DFT results

When monoclinic AsNb4P3 (space group C2) is calculated with PET-OMAD-S (machine-learned potential), the bulk elastic modulus is 173 GPa.
When orthorhombic Al2BaGa2 (space group Imm2) is calculated with MACE-MPA-0 (machine-learned potential), the wavenumber of the lowest-lying optical phonon at the Brillouin zone centre (negative if imaginary) is 61.67 1/cm.
When AlBP2 (space group P3m1) is calculated with DFT-r2SCAN, the volume is 16 Å3/atom.
When Hf4AlGeC2 (space group P-6m2) (on the lattice of Ti4AlGeC2) is calculated with DFT (LDA), the average distance from each atom to its closest neighbor is 2.277 Å and the mean bond length between the Hf site and its 3 nearest neighbours is 2.141 Å.
We ran MACE-MPA-0 (machine-learned potential) on monoclinic As4CoCr3 (space group P2/m) and found that its volume is 16 Å3/atom.
We ran MACE-MPA-0 (machine-learned potential) on In2Ga2N3As (space group Pmm2) (+1% biaxial strain in the (100) plane) and found that its strain energy Es is 1.641 meV per atom and its mean in-plane stress σ∥ (positive = tensile) is 1.607 GPa.
When L10 AuCu (space group P4/mmm) (biaxially strained by -1% in the (001) plane) is calculated with PBE+SOC, the average DOS within approximately ±0.2 eV of the Fermi level is 0.269 states/eV per atom.
When orthorhombic Ba2PbSb2 (space group Cmc2_1) is calculated with r2SCAN+D3(BJ), the theoretical smallest valence-to-conduction band gap at the same k-point is 0.717 eV.
When tetragonal BiLaO6Sc2 (space group P4/mmm) is calculated with SevenNet-0 (machine-learned potential), the formation energy per atom is -2.7 eV/atom.
We ran DFT-PBEsol on monoclinic GeSb2SnTe5 (space group Cm) (biaxially strained by +1% in the (010) plane) and found that its strain energy Es is 1.619 meV per atom and its mean in-plane stress σ∥ (positive = tensile) is 0.787 GPa.
We ran optB88-vdW on Pd2Au (space group Cmcm) (at 4 GPa) and found that its average DOS within approximately ±0.2 eV of the Fermi level is 1.220 states/eV per atom.
We ran PBE+D3(BJ) on NbSn3Se8 (space group P-6m2) and found that its formation energy per atom is -0.3 eV/atom.
We ran DFT-PBEsol on K5NI2 (space group P4/mmm) (remark: doubtful) and found that its average DOS within approximately ±0.2 eV of the Fermi level is 0.144 states/eV per atom.
We ran PBE+D3(BJ) on trigonal Cd2SeTe (space group P3m1) (under biaxial strain of +2.4% in the (0001) plane, other dimensions fixed) and found that its strain energy Es is 10.70 meV per atom and its mean in-plane stress σ∥ (positive = tensile) is 2.135 GPa.
We ran rev-vdW-DF2 on rhombohedral CGe3 (space group R3m) (remark: without LO-TO splitting) and found that its highest Γ-point phonon frequency is 585 1/cm.
When hexagonal FeNbSe4 (space group P-6m2) (biaxially strained by +2.4% in the (0001) plane) is calculated with DFT (LDA), the average DOS within approximately ±0.2 eV of the Fermi level is 0.768 states/eV per atom, the spin polarization near the Fermi level is -20.67 % and the largest on-site spin moment is 1.603 μ_B.
We ran DFT-r2SCAN on orthorhombic Al4Co6TaTi (space group Pmm2) and found that its average DOS within approximately ±0.4 eV of the Fermi level is 0.334 states/eV per atom, its spin polarization near the Fermi level is 58.45 % and its largest on-site spin moment is 0.909 μ_B.
We ran MS2 on monoclinic O8Si3Sn (space group C2) and found that its CBM effective mass is 0.73 m₀.
When rhombohedral BN2Sc (space group R3m) is calculated with DFT-PBE (remark: without LO-TO splitting), the highest Γ-point phonon frequency is 987 1/cm.
When trigonal Al2AsGa2N3 (space group P3m1) is calculated with PET-OMat-S (machine-learned potential), the formation energy per atom is -0.6 eV/atom.
When rhombohedral copper(II) stannate (space group R32) is calculated with SevenNet-l3i5 (machine-learned potential) (remark: doubtful: the cell is unstable against strain in DFT), the elastic constant C11 is 206.6 GPa, the elastic constant C12 is 163.2 GPa, the elastic constant C13 is 113.1 GPa, the elastic constant C33 is 212.2 GPa and the elastic constant C44 is -6.85 GPa.
We ran DFT-PBE on orthorhombic CGe4PbSi4 (space group Imm2) and found that its volume is 21 Å3/atom.
We ran DFT-PBE on monoclinic Cu5Ni3 (space group P2/m) (biaxially strained by +0.75% in the (010) plane) and found that its strain energy Es is 0.915 meV per atom and its mean in-plane stress σ∥ (positive = tensile) is 1.944 GPa.
We ran DFT (LDA) on Ca3AsSb (space group Pmm2) (remark: doubtful) and found that its CBM effective mass is 0.32 m₀.
We ran GFN1-xTB (tight binding) on zinc blende gallium(III) arsenide (space group F-43m) (-1% axial strain in the [001] direction) (remark: without LO-TO splitting) and found that its highest Γ-point phonon frequency is 215 1/cm. Measurements on unstrained GaAs (F-43m) find a highest zone-centre phonon of 269.1 cm⁻¹ (polycrystal, 295 K, micro-Raman).
We ran LAK on orthorhombic As2NbTa (space group Imm2) (biaxially strained by +1.6% in the (100) plane) and found that its strain energy Es is 7.056 meV per atom and its mean in-plane stress σ∥ (positive = tensile) is 3.903 GPa.
When monoclinic Mo3W4 (space group C2/m) is calculated with DFT-PBEsol, the average DOS within approximately ±0.2 eV of the Fermi level is 0.536 states/eV per atom.
We ran DFT-PBE on monoclinic aluminium niobate (under biaxial strain of -4.5% in the (001) plane, other dimensions fixed) and found that its average distance from each atom to its closest neighbor is 1.811 Å, its minimum distance from Al to its nearest neighbors is 1.775 Å and its d_max from Al to its first coordination shell is 2.017 Å.
We ran PBE+SOC on Heusler Au2InLu and found that its average DOS within approximately ±0.2 eV of the Fermi level is 0.386 states/eV per atom and its mean Fermi speed is 8.775 10⁵ m/s.
When rhombohedral C6PbSi3 (space group R3m) is calculated with rev-vdW-DF2, the theoretical energy gap is 0.0 eV.
When tetragonal Ba3O9SnTi2 (space group P4/mmm) (under 8 GPa pressure) is calculated with DFT-PBE, the a is 4.020 Å, the unit cell dimension c is 12.02 Å, the D_calc is 6.584 g/cc, the average distance from each atom to its closest neighbor is 2.152 Å, the minimum distance from Ti to its nearest neighbors is 1.951 Å and the d_max from Ti to its first coordination shell is 2.010 Å.
When CuGaAsCl (space group Cc) (+1.5% uniaxial strain along [010]) is calculated with DFT-r2SCAN, the theoretical smallest valence-to-conduction band gap at the same k-point is 0.584 eV.